Simulation summary

| compound | symmetry | system | method | result | experimental value |
|---|---|---|---|---|---|
| Nb₂VTaO₁₀ | P1 | - | MACE-MPA-0 (machine-learned potential) | volume 14.1 Å³/atom | - |
| ScHfLaKO₆ | F4̄3m | - | MACE-MPA-0 (machine-learned potential) | volume 14.1 Å³/atom | - |
| Sn₂S₂SeTe | P3m1 | biaxially strained by -2% in the (0001) plane | PBE+D3 | volume 25.8 Å³/atom | - |
| dicobalt phosphide (Co₂P) | Fm3̄m | biaxially strained by +2.25% in the (001) plane | LDA | volume 11.2 Å³/atom | unstrained Co2P (Pnma): volume = 10.92 Å³/atom (diffraction) |
| Zr₂SnS₆ | - | two-dimensional (2D) nanosheet | r2SCAN | ionization energy 6.99 eV | - |
| NiPt₃Ge₂Si₂ | Pm | - | PBEsol | volume 14.8 Å³/atom | - |
| SnGa₂MnO₆ | P6̄m2 | - | PBE | density of states within about 0.2 eV of the Fermi level 0.197 states/eV per atom; spin polarisation near the Fermi level 3.81 %; largest spin moment on one atom 3.010 μB | - |
| ScBi2GaO6 | R3 | -1.5% uniaxial strain along [0001] | B3LYP | theoretical smallest direct gap 4.770 eV | - |